DFT results

δ′-Ti₂N, neutral Oᵢ center, 30-atom cell, Ti-rich growth conditions / PBEsol / formation energy -4.99 eV
rhombohedral CdMnSe₂ [R3m] / PBE / magnetic moment 1.25 μB per atom
GaAlN2 [R3m] / PBE0@PBE / theoretical minimum direct energy gap 4.670 eV
trigonal TiSnTaS₆ [P3m1], neutral V_S center (site 3 of 6), 36-atom simulation cell / PBE+D3(BJ) / average outward movement of the atoms coordinating the defect site 0.339 Å / largest displacement of a host atom 0.367 Å
CuAu-ordered GaP₀.₅As₀.₅ [P4̄m2], Sb_As center, 1 out of 8 / LDA / theoretical largest energy gap near the Fermi level 0.858 eV / theoretical ε(lowest unoccupied) − ε(highest occupied) 0.858 eV; vs measured: undoped GaP0.5As0.5 (alloy, F-43m): band gap 2.0 eV (300 K)
cubic ordered Na₀.₂₅Li₀.₇₅H [Pm3̄m] / r2SCAN+D3(BJ)-ATM / ⟨ε_∞⟩ 3.467
wurtzite AlN [P63mc], (10-10) surface, 10.8 Å film / PBEsol / EA 3.07 eV; vs measured: AlN (wurtzite, P63mc): electron affinity 1.9 eV (298 K)
Co2NiSi6 [P-3m1], (11-20) surface, 7.5 Å film / LDA / electron work function 5.17 eV